Simulation summary

Crystal, Symmetry, Case, Theory, Calculated E_gap [eV], experiment
monoclinic Ba2AgB2S6, C2/m, -, r²SCAN+D3(BJ), 0.00, -
Sc3Pd2, P4/mbm, "(100) surface, 10.9 Å film", HSE, 0.00, -
cubic Fe2CoAl, F-43m, -, HSE, 0.00, -
rhombohedral Sn2O3, R-3, -, HSE, 3.21, -
cubic CdO2, Pa-3, -, DD-r²SCANH, 3.97, -
rhombohedral Ni2CuAl5, R3m, "(11-20) surface, d_slab = 4.2 Å", HSE03, 0.00, -
Zr10MoW, P-1, -, GGA-PBEsol, 0.00, -
orthorhombic Ag4CuIn, Amm2, -, HSE, 0.00, -
In5As3Sb2, C2/m, "(100) surface, 9.3 Å film", LDA, 0.00, "InAs0.6Sb0.4 (random alloy without CuPt ordering, F-43m): band gap 0.12 eV (film, 13 K, photoluminescence)"
MgCd2S3, Immm, "(001) surface, 11.3 Å film", HSE, 1.45, -
trigonal Mg2CdZnSe4, P3m1, "(11-20) surface, d_slab = 6.3 Å", HSE, 3.18, -
tetragonal PuSbTe, P4/nmm, -, HSE, 0.00, -
cubic Y2RhPd, Fm-3m, "(110) surface, d_slab = 9.7 Å", HSE, 0.00, -
monoclinic RuRh2Co2Al5, Cm, -, r²SCAN, 0.00, -
cubic Ca6SnSiO2, Fm-3m, -, M06-SX, 0.48, -
monoclinic ZnMoF6, C2/m, -, HSE06+SOC, 2.24, -
monoclinic Cd3Zn2SeTe4, Cm, -, HSE, 1.43, -
hexagonal RuCo3, P-6m2, "(11-20) surface, d_slab = 5.1 Å", HSE, 0.00, -
cubic K2LaO6At, Fm-3m, -, GGA-PBEsol, 0.81, -
NbMo4, Fmmm, "(010) surface, 4.5 Å film", N12, 0.00, -
RuAsTe, P21/c, "(001) surface, 11.7 Å film", r²SCAN, 0.00, -
orthorhombic LaAu2Ge2, Fmmm, -, HSE, 0.00, -
MgSO4, I41/amd, "(110) surface, 4.7 Å film", HSE, 6.86, -
orthorhombic MgHg2SSe2, Cmc21, "(010) surface, d_slab = 10.9 Å", HSE, 1.83, -
monoclinic MgZn3O4, C2/m, -, HSEsol, 2.99, "Mg0.25Zn0.75O (alloy, wurtzite, P63mc): band gap 3.8 eV (film, 300 K, optical absorption)"
monoclinic MgTl2Cl4, C2/m, "(100) surface, d_slab = 11.6 Å", HISS, 4.60, -
orthorhombic MgZrCo, Cmcm, -, HSE, 0.00, -
monoclinic MgBeCd2Te4, Cm, -, r²SCAN, 1.90, -
Mo3WSeS7, Cm, -, evGW0@r²SCAN, 1.41, -
monoclinic CuBiO2, C2/m, "(010) surface, d_slab = 7.2 Å", HSE, 2.60, -
Ni2SnSb, -, "thin film exposing the (010) face, ~10 Å thick, indexed on the ordered crystal's axes, outermost Sn replaced by Ge", HISS, 0.00, -
monoclinic InGaAl4As6, Cm, -, DD-r²SCANH, 2.16, -